Calculated properties

Formula; Symmetry; Case; Theory; ΔEf [eV atom⁻¹]; experiment
As6Mo2SnSr; P-1; -; r2SCAN; -0.35; -
N2ThTi6; P1; -; r2SCAN; -0.92; -
Te3YZr2; P-6m2; -; r2SCAN+rVV10; -1.21; -
As25Ga27N2; P1; -; r2SCAN; -0.41; -
MgNaP; P4/nmm; -; LAK; -0.74; -
Ni2WAl; P-1; -; r2SCAN; -0.30; -
BGeMnO5; P21/c; -; r2SCAN+U; -2.04; -
Fe5I8Te2; Cm; -; r2SCAN+U+rVV10; -0.24; -
LaN4Ta5; C2/m; -; r2SCAN; -1.16; -
HfN4Zn4; C2/m; without spin polarization; r2SCAN; -0.50; -
Cu3O3Y; P2/c; -; r2SCAN; -1.66; -
CrGa2Ni2; P4/nmm; -; r2SCAN; -0.28; -
MgSb5; C2/m; -; r2SCAN+rVV10; -0.12; -
I6Sr2Zn; P-1; -; r2SCAN; -1.52; -
BiNb6W; P4/nmm; -; r2SCAN; 0.00; -
Ba4N4Zr; P-1; -; r2SCAN; -1.01; -
Hf2S5; P-1; -; r2SCAN+rVV10; -1.52; -
CuFeIn2O5; P-6m2; -; r2SCAN+U; -1.64; -
Mg2O5Ta2; C2/m; -; r2SCAN; -2.69; -
As2GaNa3; Ibam; -; r2SCAN; -0.57; -
BiMoO3; P-1; -; r2SCAN+rVV10; -1.62; -
CoAlCr2N4; R-3m; -; r2SCAN; -0.70; -
CY; Cmcm; -; r2SCAN+rVV10; -0.38; -
orthorhombic Ca2Si; Pnma; -; r2SCAN; -0.55; formation enthalpy = -168 kJ/mol (powder, 298 K, Knudsen effusion mass spectrometry and microbalance)